Calculated properties

formula & symmetry & method & V/N [Å^3/atom] & expt. \\
\hline
PbPdO$_2$ & Imma, No. 74 & r2SCAN+rVV10 & 15 & volume = 15.05 Å³/atom (diffraction) \\